Computed values

SnO₂ (No. 180) | PBE+U | volume per atom 23.3 Å3/atom [experimental value: SnO2 (P42/mnm): volume = 11.91 Å³/atom (diffraction)]